{"formula": "SrZn2P2 (strontium zinc phosphide)", "sg": "No. 164", "experimental value": "optical gap = 1.7 eV (an indirect gap, at an unstated temperature, from a diffuse-reflectance Tauc plot, on a powder)", "xc": "HSE", "calculated band gap [eV]": 1.52}
{"formula": "cadmium chloride", "sg": "No. 166", "case": "2D form, 3 layers", "xc": "DFT-LDA", "ionisation energy [eV]": 7.85}
{"formula": "Mo1 Se3 Te1 Ti1", "sg": "No. 156", "case": "S_Se (site 2 of 3), 1 in 12", "xc": "DFT-LDA", "remark": "doubtful: it includes the strain energy of another functional's geometry", "substitution energy [eV]": -0.62}
{"formula": "Rh-Co-Pt compound RhCoPt2", "sg": "No. 166", "case": "(11-20)-oriented surface, 8.1 Å film", "xc": "GGA-PBEsol", "DOS within ~0.2 eV of E_F [states/eV per atom]": 1.539, "spin polarisation near the Fermi level [%]": -15.47, "largest single-site spin moment (m_max) [μ_B]": 2.070}
{"formula": "TiMnSb (titanium manganese antimonide)", "sg": "No. 62", "case": "(010)-oriented surface, 3.8 Å film", "xc": "r²SCAN", "remark": "doubtful", "net spin moment [μB per atom]": 0.67}
{"formula": "CaCu2As2 (calcium copper arsenide)", "sg": "No. 164", "case": "(11-20)-oriented surface, 8.0 Å film", "xc": "r²SCAN", "surface energy γ [J/m^2]": 0.77}
{"formula": "Zr6BiSb", "sg": "Pm-3", "case": "Cd substituting for Bi, 1 in 4", "xc": "r²SCAN", "lattice constant a [Å]": 5.644, "mean dopant-site bond length (CN = 12) [Å]": 3.153, "change in cell volume per atom [%]": -0.341}
{"formula": "Y4RuIr", "sg": "C2/c", "case": "neutral Y vacancy (4-fold site), 24-atom cell, from the pure elements", "xc": "PET-OMat-S (machine-learned potential)", "E_f [eV]": 2.10}
{"formula": "Ti-Pd-In compound TiPdIn", "sg": "No. 194", "xc": "PET-OMAD-S (machine-learned potential)", "lowest zone-center optical phonon frequency (negative if imaginary) [cm⁻¹]": 56.63}
{"formula": "Ta7Nb9", "sg": "Pm-3m", "xc": "r²SCAN+SOC", "DOS within ~0.4 eV of E_F [states/eV per atom]": 1.347}
{"formula": "RbLiGeF6", "sg": "P312", "xc": "r²SCAN+D3(BJ)", "remark": "doubtful", "direction-averaged hole mass m_h (harmonic mean) [m0]": 7.726}
{"formula": "Ba4 Br6 O1", "sg": "No. 186", "xc": "HSE", "calculated widest band gap in the vicinity of the Fermi level [eV]": 5.654, "calculated HOMO-LUMO gap [eV]": 5.654}
{"formula": "sodium monophosphide", "case": "(001) thin film, about 10 Å thick, with Li for the outermost Na", "xc": "TASK", "electron affinity (EA) [eV]": 1.14}
{"formula": "VCr2Co3Rh2", "sg": "C2/m", "xc": "GGA-PBEsol", "net spin moment [μB per atom]": 0.12}
{"formula": "KNa3O2 (potassium sodium oxide)", "sg": "No. 74", "xc": "optB88-vdW", "formation energy referenced to the P42/mnm phases of K2O and Na2O [meV per atom]": 20.69}
{"formula": "Bi1 O2 S4 Sb3", "sg": "No. 8", "xc": "GGA-PBEsol", "E_onset (α = 10 μm⁻¹) [eV]": 1.675, "reflectance R at λ = 589 nm [%]": 45.06, "real refractive index (589 nm)": 4.515, "imaginary part of the refractive index at 589 nm": 1.567, "real refractive index (193 nm)": 1.269, "imaginary part of the refractive index at 193 nm": 1.867}
{"formula": "strontium dialuminate", "sg": "No. 15", "case": "P_O (site 4 of 4), 1 in 14", "xc": "GGA-PBEsol", "calculated HOMO-LUMO gap [eV]": 0.416}
{"formula": "Zr-Zn compound Zr2Zn3", "sg": "No. 127", "xc": "r²SCAN", "V/N [Å^3/atom]": 17.8}
{"formula": "beta-arsenic tritelluride", "sg": "No. 166", "case": "2D form, 3 layers", "xc": "PBEsol+D3", "electron affinity (EA) [eV]": 4.31}
{"formula": "HfS3", "sg": "P21/m", "case": "Ru substituting for Hf, 1 in 8", "experimental value": "undoped HfS3 (ZrSe3 type, P21/m): optical gap = 2.8 eV (optical absorption)", "xc": "r²SCAN+D3(BJ)", "calculated widest band gap in the vicinity of the Fermi level [eV]": 1.393, "calculated HOMO-LUMO gap [eV]": 1.393}
{"formula": "hexagonal hafnium diboride", "case": "(11-20)-oriented surface, 7.8 Å film", "xc": "r²SCAN", "DOS within ~0.2 eV of E_F [states/eV per atom]": 0.399}
{"formula": "Cd3 Mg1 Se1 Te3", "sg": "No. 38", "case": "Vac_Te^{0} (next to 3 Cd and 1 Mg), 32-atom cell", "xc": "HSE", "mean outward displacement of first-shell atoms from the defect site [Å]": -0.289, "largest displacement of a host atom [Å]": 0.778}
{"formula": "Al1 As1 Ga3 N3", "sg": "No. 6", "case": "In_Ga (site 4 of 6), 1 in 12", "xc": "GGA-PBEsol", "substitution energy [eV]": 0.27}
{"formula": "Ti6CuZn", "sg": "P4/mmm", "case": "neutral Cu-on-Zn antisite, 32-atom cell", "xc": "r²SCAN", "DOS within ~0.4 eV of E_F [states/eV per atom]": 1.298}